Crystal & Space group & Case & Method & Remark & Result & measured \\
\hline
YbAu2 & I4/mmm & Ta substituting for Yb, 1 in 9 & r²SCAN & doubtful & substitution energy 2.51 eV & - \\
CdZn2O3 & Pm & Fe substituting for Zn (site 2 of 4), 1 in 8 & r2SCAN+rVV10 & doubtful: the moment doesn't fit the electron count, so bands are partly filled on this k-mesh & net spin moment of the cell 4.562 μB; largest spin moment on one atom 3.682 μB & - \\
La2AgBi & P4/mmm & neutral Ag-on-La antisite, 32-atom cell, from the pure elements & HSE06 & doubtful: it includes the strain energy of another functional's geometry & formation energy 1.24 eV & - \\
Pb₇SeTe₆ & #139 & neutral vacancy on the Pb sublattice (site 2 of 4), 28-atom cell, from the pure elements & r²SCAN & - & formation energy 1.89 eV & - \\
In2Ga2AsSb3 & P3m1 & - & PBEsol & without LO-TO splitting & highest zone-center phonon frequency 214 cm-1 & - \\
AgTaS₂ & #194 & (101̄0) slab, 14.2 Å film & r2SCAN+D3(BJ)-ATM & - & work function 4.39 eV & - \\
Zn₄HgS₂Te₃ & #8 & (010) slab, 6.2 Å film & PBEsol & - & ionization energy 5.37 eV & - \\
M'-ytterbium tantalate & - & - & SevenNet-0+D3(BJ) (machine-learned potential) & - & volume 12.3 Å³/atom & volume 11.96 Å³/atom (diffraction) \\
RuLiF₆ & #149 & neutral vacancy on the F sublattice, 24-atom cell, from the pure elements & HSE06 & doubtful: it includes the strain energy of another functional's geometry & formation energy 3.01 eV & - \\
Ga₂ZnSe₂S₂ & #111 & - & PBEsol & - & elastic constant C44 39.08 GPa; Poisson's ratio (Hill average) 0.256; longitudinal speed of sound in a polycrystal 4.465 km/s; transverse speed of sound in a polycrystal 2.556 km/s; elastic Debye temperature 302.8 K & - \\
La2Ni2Ga & Cmmm & (100) surface, 7.9 Å film & PBEsol & - & work function 3.04 eV & - \\
Pt₂V₃Nb₃ & #155 & (101̄0) slab, 10.1 Å film & PBEsol & - & density of states within about 0.2 eV of the Fermi level 1.313 states/eV per atom & - \\
PdSr₂Ge₂ & #12 & - & SevenNet-l3i5 (machine-learned potential) & - & shear modulus (Hill average) 18.02 GPa; Young's modulus (Hill average) 47.16 GPa; Poisson's ratio (Hill average) 0.308; longitudinal speed of sound in a polycrystal 3.494 km/s; transverse speed of sound in a polycrystal 1.840 km/s; elastic Debye temperature 205.1 K & - \\
In₃Ru & #62 & (100) slab, 3.6 Å film & PET-MAD-S 1.6 (machine-learned potential) & - & surface energy 0.88 J/m2 & - \\
Pd₂MoGe₃ & #26 & (110) slab, 10.0 Å film & HSE12s & - & density of states within about 0.2 eV of the Fermi level 0.354 states/eV per atom & - \\
Pt₂Fe₂Zr₄SbAs₃ & #5 & - & PBEsol & - & formation energy -0.86 eV/atom & - \\
CuNiRu & #156 & Ir-for-Ru substitution, 1 in 9 & r2SCAN+SOC & - & density of states within about 0.4 eV of the Fermi level 1.125 states/eV per atom & - \\
NiCr₂B₂ & #127 & neutral B-on-Ni antisite defect, 40-atom cell & r²SCAN & - & mean outward shift of the defect site's first shell of neighbours -0.026 Å; largest shift of a host atom 0.064 Å & - \\
MgCdZnHgS4 & I-4 & - & PET-OMAD-S (machine-learned potential) & - & volume 22.8 Å³/atom & - \\
Pt₅Co₄Fe & #47 & - & MACE-MPA-0 (machine-learned potential) & - & volume 13.6 Å³/atom & - \\
NbTa₂CrC₄ & #160 & Hf-for-Nb substitution, 1 in 4 & r²SCAN & - & lattice constant a 3.148 Å; lattice constant c 30.04 Å; mean distance from the doped site to its 6 nearest neighbours 2.258 Å; change in volume per atom 0.693 % & - \\
Li₃PS₃O & #8 & - & MACE-MPA-0 (machine-learned potential) & - & elastic Debye temperature 395.5 K & - \\
Ga₂CdGeO₆ & #15 & (001) slab, 7.9 Å film & r²SCAN & - & theoretical band gap 1.58 eV & - \\
KGeF3 & - & (100) film, about 14 Å thick (on the ordered crystal's own axes), with Rb for the outermost K & HSE06 & - & ionization energy 5.49 eV & - \\